formula; space group; theory; formation energy [eV per atom]; experiment
WPdPt; Imm2; r2SCAN meta-GGA; -0.2; -
tetragonal Na2Mn2OSe2; I4/mmm; r2SCAN meta-GGA; -1.4; -
TlPdPu2S4; Cmcm; r2SCAN meta-GGA; -1.5; -
orthorhombic NaCrHfO4; Imma; r²SCAN+U; -2.9; -
monoclinic Mg6IrZn5; P2/m; r2SCAN meta-GGA; -0.2; -
Cs3Mn2Br8; R-3m; r²SCAN+U+rVV10; -1.5; -
C10H8N8; P-1; r²SCAN+rVV10; 0.1; -
tetragonal BaBi2Sb; P4/mmm; r²SCAN+rVV10; -0.5; -
monoclinic Ca2Ir2Si2B; C2/m; r2SCAN meta-GGA; -0.9; -
trigonal BaMg2N2; P-3m1; r2SCAN meta-GGA; -0.7; -
Sr2In3Al; P3m1; r2SCAN meta-GGA; -0.5; -
orthorhombic WFe2B4; Immm; r2SCAN meta-GGA; -0.3; -
tetragonal SrMgAgSi2; I-4m2; r2SCAN meta-GGA; -0.4; -
Y3Cu3Ga8; C2/m; r2SCAN meta-GGA; -0.5; -
monoclinic Rb2NaUS4; P2/m; r²SCAN+rVV10; -1.6; -
monoclinic Tb2CrN4; P21/m; r2SCAN meta-GGA; -1.3; -
cubic Au2Si; Fm-3m; r2SCAN meta-GGA; 0.0; -
orthorhombic perovskite samarium orthoferrite; -; r²SCAN+U; -2.8; formation enthalpy = -1355 kJ/mol (298.15 K, solid-state electrochemical cells and DSC)
hexagonal NbVGaC; P63mc; r2SCAN meta-GGA; -0.6; -
monoclinic La2ScCrS6; P21/c; r2SCAN meta-GGA; -2.1; -
rhombohedral Ra4GdIr3O12; R-3m; r2SCAN meta-GGA; -2.2; -
tetragonal ScNi4B4; P42/nmc; r2SCAN meta-GGA; -0.4; -
cubic Mg3AuN; Pm-3m; r2SCAN meta-GGA; -0.7; -
Cu2Au4GaSb; R-3m; r2SCAN meta-GGA; 0.0; -